DFT results

| Crystal | Space group | System | lab value | Functional | Atomic volume [Å³/atom] |
|---|---|---|---|---|---|
| NaHf$_4$Zr$_2$Al$_6$C$_9$Bi$_2$ | P$\bar{3}$m1 | - | - | r²SCAN | 14.1 |
| Ba$_{32}$Y$_{15}$IrO$_{48}$F$_{16}$ | Cm | - | - | r²SCAN | 18.5 |
| NiIr$_3$Si$_2$ | P$\bar{4}$m2 | - | - | r²SCAN | 14.2 |
| BiAuO$_2$ | P$\bar{1}$ | - | - | r²SCAN | 19.0 |
| lutetium sulfide (Lu$_2$S$_3$) | Fddd | - | - | r2SCAN+rVV10 | 23.6 |
| RaLa24As23 | I422 | - | - | r²SCAN | 27.1 |
| vaterite LuBO3 | C2/c | - | LuBO3 (R-3c): volume = 11.31 Å³/atom (diffraction) | r²SCAN | 10.5 |
| yttrium(III) telluride (Y$_2$Te$_3$) | R$\bar{3}$m | - | - | vdW-DF3-opt2 | 33.8 |
| Sc$_2$NCl$_2$ | P$\bar{3}$m1 | - | - | r2SCAN+rVV10 | 17.1 |
| In$_5$Al$_7$O$_{18}$ | Cm | - | - | HSE06 | 11.3 |
| lutetium nitride (LuN) | Fm$\bar{3}$m | - | volume = 13.53 Å³/atom (diffraction) | r2SCAN+rVV10 | 13.2 |
| Ta28Sb5Se4 | P-42m | - | - | r²SCAN | 20.6 |
| AsPS3 | P21/c | - | - | HSE06+D3 | 21.5 |
| Ta4MoC5 | P63/mmc | - | - | r²SCAN | 10.9 |
| LiGdAg15In15Se16S16 | P2, #3 | - | - | r2SCAN+rVV10 | 25.8 |
| Sc$_3$GeN$_3$ | Cm | spin polarization neglected | - | r²SCAN | 13.5 |
| BaRuIn$_3$ | Pm$\bar{3}$m | - | - | r²SCAN | 27.9 |
| LaCu$_2$AlSe$_4$ | P3$_1$21 | - | - | r²SCAN | 23.2 |
| zinc-blende cadmium sulphide | F$\bar{4}$3m | - | volume = 24.81 Å³/atom (diffraction) | r²SCAN | 25.4 |
| beryllium carbonate (BeCO$_3$) | I4$_1$/acd | - | - | r2SCAN+rVV10 | 10.2 |
| ordered HgTe$_{0.2}$S$_{0.8}$ | I$\bar{4}$ | - | - | r2SCAN+rVV10 | 27.2 |
| Zr3Pb2C2 | R-3m | - | - | r2SCAN+rVV10 | 18.4 |
| CrSi2-type niobium digermanide | - | - | - | r2SCAN+rVV10 | 16.0 |
| CsNb$_{16}$V$_9$Cr$_{12}$Si$_6$Bi$_2$ | P$\bar{6}$m2 | - | - | r²SCAN | 16.3 |
| MgSn$_2$O$_3$ | Pnma | - | - | r²SCAN | 15.7 |
| Pb$_2$NiF$_6$ | I4/mmm | - | - | r2SCAN+U+rVV10 | 13.3 |
| SnC2O4 | C2/c | - | - | r2SCAN+rVV10 | 13.3 |
| Cm$_3$TaO$_7$ | Pnma | - | - | r²SCAN | 14.3 |
| Cd2NbSbO7 | Ima2 | - | - | r²SCAN | 12.6 |
| BaSb$_2$Te$_4$ | C2/m | - | - | r2SCAN+rVV10 | 38.4 |
| Ca$_5$Mn$_2$O$_8$ | Immm | - | - | r2SCAN+U | 13.3 |
| La$_2$SiO$_4$(SO$_4$) | I$\bar{4}$ | - | - | r2SCAN+rVV10 | 12.4 |